Calculated properties

Calculations on Li2TaPO6 in R3 with PBEsol yield a lowest ω$_{opt}$(Γ) (< 0 if imaginary) of 186.2 cm^-1, an average ε$_∞$ of 4.662, a long-wavelength index of refraction (isotropic average) of 2.159 and a birefringence (n$_e$ − n$_o$) of 0.037. Calculations on monoclinic HfRu$_2$IrO$_8$ in C2/m (+2.4% uniaxial strain along [100], other dimensions held) with PBE yield an average nearest-neighbor distance ⟨d$_{NN}$⟩ of 2.006 Å, a minimum first-shell distance around Ir of 2.031 Å and a maximum distance from Ir to its first-shell neighbors of 2.053 Å. With RPBE, we obtain for aluminum arsenide (+0.75% uniaxial strain along [111]) a hole effective mass m$_h$* harmonically averaged over directions of 0.240 m_e. Calculations on monoclinic TiIrRu$_2$Si$_4$ in Pm with PW91 yield a formation enthalpy of -0.48 eV/atom. Calculations on a sheet of TaS2 (+1% biaxial strain in its plane) with PBE yield an average DOS within approximately ±0.2 eV of the Fermi level of 0.791 states/eV per atom, a total energy per atom referenced to zero strain of 3.320 meV atom⁻¹ and a mean in-plane stress (σ$_{xx}$ + σ$_{yy}$)/2 (negative in compression) of 1.524 N/m. With MACE-MPA-0+D3(BJ) (machine-learned potential), we obtain for hexagonal Al$_2$NP in P$\bar{6}$m2 a cell volume per atom of 15.7 Å^3/atom. Calculations on orthorhombic SrCuO$_2$ in Cmcm (-1.5% biaxial strain in the (001) plane, other dimensions held) with PBE yield an average nearest-neighbor distance ⟨d$_{NN}$⟩ of 2.023 Å, a minimum first-shell distance around O of 1.887 Å and a maximum distance from O to its first-shell neighbors of 1.998 Å. With MACE-MPA-0 (machine-learned potential), we obtain for Co3Bi2Te2 in C2/m (remark: without LO-TO splitting) a highest optical phonon frequency at Γ of 246 cm^-1. Calculations on antiperovskite Fe$_3$GaC (spins ferromagnetic) with PBE yield a magnetic moment of 0.63 μB per atom. Calculations on YLuAl2O6 in P-3m1 with r2SCAN yield a cell volume per atom of 11.5 Å^3/atom. With PBE, we obtain for trigonal PbVCSn in P3m1 a magnetic moment of 0.43 μB per atom. With HSEsol, we obtain for orthorhombic Al$_3$AsSb$_2$ in Imm2 (on the lattice of Ga3AsSb2) a calculated band-gap energy of 1.70 eV. Calculations on HfNaTeSe in R3m (at 8 GPa) with MACE-MPA-0 (machine-learned potential) yield a cell volume per atom of 22.1 Å^3/atom. Calculations on hexagonal Au$_2$Sn in P6$_3$/mmc with PBEsol yield an average DOS within approximately ±0.2 eV of the Fermi level of 0.312 states/eV per atom. Calculations on hexagonal ordered Ta$_{0.5}$Nb$_{0.5}$N in P$\bar{6}$m2 (-1.5% biaxial strain in the (0001) plane) with PET-MAD-S 1.6 (machine-learned potential) yield a total energy per atom referenced to zero strain of 10.37 meV atom⁻¹ and an average in-plane stress (tensile positive) of -10.63 GPa. Calculations on nickel (spins ferromagnetic) with r2SCAN yield a magnetic moment of 0.73 μB per atom. Measurements on Ni (Fm-3m) find a saturation moment per atom of 0.606 μB (extrapolated to 0 K). With PET-MAD-S 1.6 (machine-learned potential), we obtain for hexagonal W$_5$Ge$_3$ in P6$_3$/mcm (+1.5% biaxial strain in the (0001) plane) a total energy per atom referenced to zero strain of 9.583 meV atom⁻¹ and an average in-plane stress (tensile positive) of 6.522 GPa. Calculations on Mg5S3Se2 in R3m with PBE yield a mass density of 2.542 g cm⁻³, an average nearest-neighbor distance ⟨d$_{NN}$⟩ of 2.490 Å, a lattice parameter a of 4.111 Å, a c of 50.29 Å and a ⟨d⟩ from the Mg site to its 4 NNs of 2.517 Å. Calculations on BaCaZr2O6 in P4/mmm (started as P4/mmm (form 2)) with PBEsol yield a formation enthalpy of -3.31 eV/atom. Calculations on TiWO5 in Amm2 with PW91 (remark: doubtful: it includes the strain energy of another functional's geometry) yield a formation enthalpy of -2.48 eV/atom. Calculations on monoclinic ordered Cd$_{0.75}$Hg$_{0.25}$S$_{0.5}$Se$_{0.5}$ in Cm with r2SCAN yield a hole effective mass m$_h$* harmonically averaged over directions of 0.278 m_e. Calculations on trigonal NbSiC$_2$ in P3m1 with PET-MAD-S 1.6 (machine-learned potential) yield a cell volume per atom of 12.3 Å^3/atom. With PBE, we obtain for CaMnF2I2 in R-3m a formation enthalpy of -1.63 eV/atom. With r2SCAN, we obtain for GaAl3N4 in P-4m2 (at 15 GPa) a calculated E$_g$^dir of 3.982 eV. As measured, Al0.75Ga0.25N (alloy, wurtzite, P63mc) has a band gap of 5.25 eV (film, 300 K, deep-UV photoluminescence). With GFN1-xTB (tight binding), we obtain for GaAl2As3 in P3m1 a compression modulus of 63 GPa. With PBEsol, we obtain for monoclinic bismuth disulfide in C2/m (-0.8% uniaxial strain along [100]) a maximum distance from S to its first-shell neighbors of 2.814 Å and an average Poisson strain of 0.295 %. With GW (G₀W₀@LDA), we obtain for 2H-lead(II) iodide a calculated band-gap energy of 3.12 eV. When it is measured, the band gap is 2.4 eV (approximate). Calculations on TaSiC2 in R3m with SCAN yield an average DOS within approximately ±0.2 eV of the Fermi level of 0.369 states/eV per atom and a Fermi-surface average of v$_F$ of 3.770 10⁵ m/s. With PBE, we obtain for monoclinic ordered Ba$_{0.5}$Sr$_{0.5}$Pd$_2$Bi$_2$ in C2/m a ⟨d⟩ from the Bi site to its 5 NNs of 2.907 Å. Calculations on o-hafnia in Pca2$_1$ (-2% biaxial strain in the (001) plane) with PBE yield a hole effective mass m$_h$* harmonically averaged over directions of 2.101 m_e and an average in-plane stress (tensile positive) of -9.753 GPa. With WC, we obtain for orthorhombic CdZnSiO$_4$ in Imma (remark: doubtful) a hole effective mass m$_h$* harmonically averaged over directions of 1.519 m_e. With PBE, we obtain for rhombohedral IGZO in R3m (+1% uniaxial strain along [11-20], other dimensions held) an average nearest-neighbor distance ⟨d$_{NN}$⟩ of 2.016 Å, a minimum first-shell distance around In of 2.219 Å and a maximum distance from In to its first-shell neighbors of 2.232 Å.